{"formula": "cubic Rb₂Se", "case": "at 2 GPa", "xc": "HSE06@PBE", "calculated bandgap energy [eV]": 2.85}
{"formula": "WSTe", "sg": "R3m, No. 160", "case": "in the ReSTe lattice", "xc": "DFT-LDA", "calculated bandgap energy [eV]": 0.54}
{"formula": "PbSiP₂", "sg": "R3m, No. 160", "case": "(0001) in-plane biaxial strain of +0.8%", "xc": "hybrid DFT (HSE06)", "calculated bandgap energy [eV]": 0.84}
{"formula": "anti-Ruddlesden-Popper Ca₄Sb₂O", "sg": "I4/mmm, No. 139", "xc": "hybrid DFT (HSE06)", "calculated bandgap energy [eV]": 1.62}
{"formula": "W3MoS4Se4", "sg": "Cm", "case": "-1.6% biaxial strain in the (100) plane", "xc": "PW91", "calculated bandgap energy [eV]": 0.88}
{"formula": "IrCo₂Ga₃", "sg": "P4/mmm, No. 123", "xc": "DFT (r2SCAN)", "calculated bandgap energy [eV]": 0.00}
{"formula": "Cd₄S₂TeSe", "sg": "P4̄m2, No. 115", "xc": "HSE06@PBE", "calculated bandgap energy [eV]": 1.22}
{"formula": "CuAlC2O6", "sg": "R-3", "xc": "DFT (PBE)", "calculated bandgap energy [eV]": 1.50}
{"formula": "WSSe", "sg": "P-3m1", "xc": "GW (G0W0@PBE)", "remark": "doubtful", "calculated bandgap energy [eV]": 1.33, "experimental value": "WSSe (P3m1): optical gap = 1.9 eV (film, 1 layer, 0 K, photoluminescence)"}
{"formula": "Si₈Ge₇C", "sg": "F4̄3m, No. 216", "xc": "DFT-LDA", "calculated bandgap energy [eV]": 0.00}
{"formula": "SnSi₂O₆", "sg": "C222, No. 21", "xc": "vdW-DF2", "calculated bandgap energy [eV]": 3.21}
{"formula": "SiSn", "sg": "P6₃mc, No. 186", "xc": "HSE06@PBE", "calculated bandgap energy [eV]": 0.69}